Calculated properties

With r²SCAN, we obtain for CuAu-ordered copper indium ditelluride a volume of 30.4 Å³/atom. Experimentally, CuInTe2 (I-42d) has a volume of 29.33 Å³/atom (diffraction). Calculations on SnSi3 (Pmmn) (-3% axial strain in the [010] direction) with r²SCAN yield a longest distance from Sn to its first shell of neighbours of 2.581 Å and a mean transverse strain of 0.642 %.